As measured, As3LaSi (Pbca) has a volume of 23.89 Å³/atom (diffraction). At the r²SCAN level, orthorhombic As3LaSi [Pbca] shows a mean atomic volume of 23.8 Å3/atom.
According to r2SCAN+U, triclinic Mn2O24P6TiV3 [P1] has a hole effective mass along a direction 11° from [1−11] of 25 m_e.
According to r2SCAN+rVV10, cubic AsCl3Sr3 [Pm-3m] has a mean net atomic charge of Sr from Bader analysis of 1.53 e, a mean net atomic charge of As from Bader analysis of -2.01 e and a mean net atomic charge of Cl from Bader analysis of -0.86 e.
According to r2SCAN+rVV10, monoclinic C12H8CuN4O2 [P21] has a mean atoms-in-molecules (AIM) basin volume for Cu of 9.8 Å3, a mean atoms-in-molecules (AIM) basin volume for C of 10.3 Å3, a mean atoms-in-molecules (AIM) basin volume for O of 14.8 Å3, a mean atoms-in-molecules (AIM) basin volume for N of 14.2 Å3 and a mean atoms-in-molecules (AIM) basin volume for H of 6.3 Å3.